Calculations on MnSi$_2$O$_5$ (#15) with r2SCAN yield a largest single-site spin moment (m$_{max}$) of 4.570 μB. Calculations on the indium gallium selenide In$_3$GaSe$_4$ (#156) ((10$\bar{1}$0) biaxial strain, ε = -2%) with PBE+D3(BJ) yield an E$_{strain}$ of 4.119 meV atom⁻¹ and a mean in-plane normal stress in the tension-positive convention of -1.231 GPa. Calculations on HgMgSeTe (#160) with MACE-MPA-0 (machine-learned potential) yield a volume per atom of 32.3 Å³ per atom. Calculations on SiGe (#38) ((100) biaxial strain, ε = +2.4%) with PBE+SOC yield an E$_{strain}$ of 13.13 meV atom⁻¹ and a mean in-plane normal stress in the tension-positive convention of 3.854 GPa. With PBE, we obtain for the strontium hafnium zirconium oxide Sr$_2$HfZrO$_6$ (#14) ((001) biaxial strain, ε = +2.4%) an average electron effective mass of 0.64 m0. With WC, we obtain for RbCdBr3 (P63/mmc) (remark: doubtful: it includes the strain energy of another functional's geometry) an E$_f$ of -1.34 eV per atom. Measurements on RbCdBr3 (Pnma) find a formation enthalpy of -727 kJ/mol (by solution calorimetry). With TPSS, we obtain for BaGeF$_6$ (#166) ((0001) biaxial strain, ε = +2.4%) an E$_{strain}$ of -0.630 meV atom⁻¹ and a mean in-plane normal stress in the tension-positive convention of 2.034 GPa. With non-SCC DFTB (tight binding), we obtain for 19H-SiC (P3m1) (+3% biaxial strain in the (0001) plane) an E$_{strain}$ of 25.74 meV atom⁻¹ and a mean in-plane normal stress in the tension-positive convention of 11.16 GPa. With PBE, we obtain for B1 MgO a Hill-averaged shear modulus G$_H$ of 119.9 GPa, an aggregate Young's modulus Y (VRH) of 285.0 GPa, a C$_{11}$ of 275.0 GPa, a C$_{12}$ of 91.09 GPa and a C$_{44}$ of 143.2 GPa. Experiment gives it a shear modulus of 131 GPa (periclase, 298 K, isotropic aggregate (VRH)), a Young's modulus of 320 GPa (cubic), a C11 of 286 GPa (single crystal, 293 K, ultrasonic), a C12 of 95.36 GPa and a C44 of 156 GPa (cubic, single crystal, 298 K). Calculations on WSiC$_2$ (#156) ((0001) biaxial strain, ε = +2.25%) with PET-OMat-S (machine-learned potential) yield a volume per atom of 12.1 Å³ per atom. With PBE+D3(BJ), we obtain for SbSI (#11) (under uniaxial strain of -1.5% in the [100] direction) (remark: doubtful: the cells may differ in a second way, such as a distortion that only some of them made, so their differences needn't come from the stated change) an E$_{strain}$ of 0.653 meV atom⁻¹. With PBE, we obtain for the magnesium tin oxide MgSn$_3$O$_4$ (#8) an E$_f$ of -1.53 eV per atom. With SevenNet-l3i5 (machine-learned potential), we obtain for the rubidium niobium selenide RbNbSe$_3$ (#38) a min. optical phonon freq. at Γ (imag. as negative) of 40.11 cm-1. Calculations on zinc-blende InAs ((001) biaxial strain, ε = -3%) with GFN1-xTB (tight binding) yield a volume per atom of 27.6 Å³ per atom. As measured, unstrained InAs (F-43m) has a volume of 27.79 Å³/atom (diffraction). Calculations on HfSi$_6$C$_4$Ge$_3$ (#160) with LDA yield a volume per atom of 14.2 Å³ per atom. Calculations on rock-salt BaS (Fm-3m) (-1% uniaxial strain along [110]) with PBEsol yield an E$_{strain}$ of 0.662 meV atom⁻¹ and a stress along the uniaxial loading direction (positive for tension) of -0.564 GPa.